Calculated properties

Compound, Space group, Case, Method, Remark, Result, experiment
Cu1 S5 Sn1 Ta1, "P21/m, no. 11", -, r2SCAN, -, density 4.91 g/cm³; energy above competing phases 35 meV/atom; cohesive energy 4.46 eV/atom, -
Ba1 Bi2 Mg1 Na2, "Pmc21, no. 26", -, r2SCAN+rVV10, -, magnetic moment 0.0 μB/atom, -
Ho1 Sb1 Zr1, "I4/mmm, no. 139", -, r2SCAN, 4f moments left out; the magnetic order is undecided, largest atomic moment 0.04 μB; magnetisation 0.03 T; size of the spin polarisation at Fermi level 10 %; lead of parallel spins over the best other order 0.0 meV per magnetic atom, "ordered moment 5.11 μB (for Ho, at 2 K, by neutron diffraction)"
NiS2, P-4m2, -, r2SCAN, -, formation energy 0.1 eV/atom, NiS2 (Pa-3): formation enthalpy -131.4 kJ/mol (298 K)
RbGeBr3, R-3, -, r2SCAN+rVV10, -, magnetic moment 0.0 μB/atom, -
2H-TaSe2, "P63/mmc, no. 194", -, optB86b-vdW, -, volume 22 Å³/atom, volume 21.58 Å³/atom (diffraction)
Cu4 Y1 Zn1, "P-6m2, no. 187", -, PBE, -, density 7.32 g/cm³; energy above competing phases 23 meV/atom; cohesive energy 3.45 eV/atom; states at Fermi level 0.60 per eV per atom, -
Ge2 Pd2 Th1, "I4/mmm, no. 139", -, r2SCAN, -, computed band gap 0.0 eV, -
WNiP2, P63/mmc, -, "r2SCAN, for the best-conducting or the mean polarisation", -, energy of the lowest plasmon for the best-conducting or the mean polarisation 22.41 eV, -
B1 K3 N2, "Pnnm, no. 58", -, r2SCAN+rVV10, -, computed Kane energy of the transition across the least direct gap 0.00 eV, -
1T-PtTe2, -, -, r2SCAN, -, phonon-limited resistivity at 300 K along the best direction 32.96 μΩ cm, -
Cu4 La1 O1 P1, "P-3m1, no. 164", -, r2SCAN+rVV10, -, magnetic moment 0.0 μB/atom, -
B1 H1 O4 Te1, "P1, no. 1", gap: HSE06, the Bethe-Salpeter equation (on r2SCAN's bands), -, binding energy of the lowest singlet exciton by the Bethe-Salpeter equation 0.861 eV; height of the lowest singlet exciton above the lowest triplet 817.2 meV, -
Al1 Ca1 O6 Tc1, "F-43m, no. 216", -, r2SCAN, -, "electronic permittivity 6.84; lowest optical vibration -139 cm⁻¹; highest vibration at Γ, with the longitudinal shift 926 cm⁻¹", -
Al3 Re6 Ti2 V1, "Immm, no. 71", -, r2SCAN, -, formation energy -0.3 eV/atom, -
Co1 Ge2 La1, "R-3m, no. 166", -, r2SCAN, -, formation energy -0.6 eV/atom, -
Ba1 Bi2 Ca3 Te1, "P212121, no. 19", temperature: 300, "Boltzmann equation in PET-MAD, on a structure that the potential relaxed and DFT didn't", -, share of the lattice thermal conductivity that is tunnelling between modes at 300 K by the Boltzmann equation in a learned potential 27 %; share of the heat-carrying phonons' scattering that is by four-phonon collisions at 300 K by the Boltzmann equation in a learned potential 10 %; free path beyond which half of the heat is carried at 300 K by the Boltzmann equation in a learned potential 11.4 nm, -
KSnP, P3m1, -, r2SCAN, -, formation energy -0.4 eV/atom, -
O7 P1 S1 Sb1, "P1, no. 1", -, r2SCAN+rVV10, -, volume 14 Å³/atom, -
Al1 P1 S3 Zn3, "R3m, no. 160", -, PBE, -, formation energy -0.8 eV/atom, -
RbGaSi2Te6, P1, -, HSE06, -, computed least direct gap 2.33 eV, -
Se2 Si1, "P21/c, no. 14", -, r2SCAN+rVV10, -, formation energy -0.5 eV/atom, "Se2 Si1 (phase not stated): formation enthalpy -177.6 kJ/mol, or -0.6136 eV/atom (single crystal, 298.15 K, fluorine combustion calorimetry)"
As1 Si1 Te2 Ti2, "P-4m2, no. 115", -, r2SCAN, -, phonon-limited resistivity at 300 K along the best direction 12.97 μΩ cm, -
CdIBr, C2/m, -, r2SCAN+rVV10, -, "highest vibration at Γ, without the longitudinal shift 193 cm⁻¹", -